{"compound": "SnGe", "space_group": "I-4m2", "system": "under 4 GPa pressure", "method": "DFT (r2SCAN)", "near-Fermi-level density of states (DOS, window half-width ≈ 0.2 eV) [states/eV per atom]": 0.380, "avg. Fermi velocity vF [10⁵ m/s]": 13.35}
{"compound": "FeZn13", "space_group": "C2/m", "system": "+1% biaxial strain in the (001) plane", "method": "AM05", "cell volume per atom [Å³/atom]": 13, "observed": "unstrained FeZn13 (C2/m): volume 14.66 Å³/atom (293 K, diffraction)"}
{"compound": "ZnS (zinc sulfide)", "space_group": "P6_3/mmc", "method": "DFT-PBEsol", "formation energy [eV atom⁻¹]": -0.5, "observed": "ZnS (phase not stated): formation enthalpy -205.98 kJ/mol (298.15 K)"}
{"compound": "Cu3Au-type PbPt3", "method": "EAM (force field)", "remark": "without LO-TO splitting", "highest-frequency Γ mode without LO–TO splitting [1/cm]": 132}
{"compound": "Mg2PBr", "space_group": "R3m", "system": "(11-20) in-plane biaxial strain of -3%", "method": "DFT-PBE", "c-axis length [Å]": 20.78, "theoretical density [g/cc]": 2.426, "average nearest-neighbor distance ⟨dNN⟩ [Å]": 2.487, "d_min(Mg–first shell) [Å]": 2.381, "largest Mg–ligand distance in the first coordination shell [Å]": 2.481, "εzz (z normal to the (11-20) plane) [%]": 2.222}
{"compound": "Mo6W", "space_group": "R-3", "system": "(0001) in-plane biaxial strain of -3%", "method": "DFT-PBEsol", "a-axis length [Å]": 11.38, "c-axis length [Å]": 2.805, "theoretical density [g/cc]": 12.03, "average nearest-neighbor distance ⟨dNN⟩ [Å]": 2.651, "d_min(Mo–first shell) [Å]": 2.649, "largest Mo–ligand distance in the first coordination shell [Å]": 2.805}
{"compound": "Nb3TaP4", "space_group": "C2", "method": "DFT-PBEsol", "d_min(P–first shell) [Å]": 2.512, "largest P–ligand distance in the first coordination shell [Å]": 2.525}
{"compound": "SrHfO3 (strontium hafnate)", "space_group": "Imma", "method": "SevenNet-l3i5 (machine-learned potential)", "ΔE relative to I4/mcm [meV per atom]": -4.38}